r2SCAN run on V2AlC MAX phase (space group P63/mmc), (10-10) face finished: E_vac − E_F = 4.31 eV
r2SCAN run on CaLu2Co9 (space group R-3m), (02-21) face finished: γ_surf = 1.83 J m-2
r²SCAN+rVV10 run on Ba8P5Br (space group I-4), (100) face (remark: perhaps lowered by a distortion) finished: γ_surf = 0.77 J m-2
r2SCAN run on RbNbO3 (space group P4mm) finished: magnetic moment per atom = 0.00 μB per atom
optB86b-vdW run on TiSb2H (space group R3m) finished: volume per atom = 18.7 A^3/atom
HSE06 run on tetragonal LiBO2 finished: calculated energy band gap = 9.21 eV; vs measured: LiBO2 (P21/c): optical gap = 7.56 eV (vacuum-UV transmission cutoff)
r2SCAN run on GdIn3 (space group Pm-3m) finished: B_0 = 59 GPa
r2SCAN run on La3CS2 (space group Fddd) finished: volume per atom = 24.2 A^3/atom